{"compound": "L12 Ni3Fe", "space_group": "Pm-3m", "experiment": "C12 = 153.8 GPa (rectangular parallelepiped resonance), C44 = 124 GPa (298 K), ordered moment = 2.97 μB (for Fe, neutron diffraction)", "method": "PBEsol", "elastic constant C12 [GPa]": 177.9, "elastic constant C44 [GPa]": 145.4, "largest spin moment on one atom [μB]": 2.828, "Poisson's ratio (Hill average)": 0.293, "longitudinal speed of sound in a polycrystal [km/s]": 6.348, "transverse speed of sound in a polycrystal [km/s]": 3.434}
{"compound": "FePd3", "space_group": "Pmmm", "experiment": "FePd3 (Cu3Au (L1_2) type, ordered, Pm-3m): ordered moment = 3 μB (for Fe, extrapolated to 0 K, neutron diffraction and magnetization)", "method": "LDA", "density of states within about 0.2 eV of the Fermi level [states/eV per atom]": 0.828, "mean Fermi velocity [10⁵ m/s]": 3.567, "spin polarisation near the Fermi level [%]": -36.07, "largest spin moment on one atom [μB]": 2.990}
{"compound": "Al5GaN6", "space_group": "P4/mmm", "system": "on the lattice of Al5InN6", "method": "HSE06@PBE", "computed smallest direct gap [eV]": 3.742}
{"compound": "zinc-blende aluminum phosphide", "space_group": "F-43m, No. 216", "system": "uniaxial strain ε = -4.5% along [110]", "method": "PET-OMat-S (machine-learned potential)", "volume [Å³/atom]": 20.4}
{"compound": "zinc silicate phase II", "system": "(001)-plane biaxial strain: -0.75%", "method": "r2SCAN", "hole mass (harmonic mean over directions) [m_e]": 2.929, "energy relative to the unstrained cell [meV/atom]": 0.569, "mean in-plane stress, positive in tension [GPa]": -0.974}
{"compound": "LaLuO3 (lanthanum lutetium oxide)", "space_group": "P3m1, No. 156", "method": "PBE", "remark": "doubtful: it includes the strain energy of another functional's geometry", "formation energy [eV/atom]": -3.34}
{"compound": "rock-salt scandium nitride", "space_group": "Fm-3m, No. 225", "experiment": "band gap = 0.9 eV", "method": "HSE06", "computed band gap [eV]": 0.91}
{"compound": "La2TaNbO8", "space_group": "P2, No. 3", "system": "at the lattice parameters of Lu2TaNbO8", "method": "HSE06", "computed smallest direct gap [eV]": 5.370}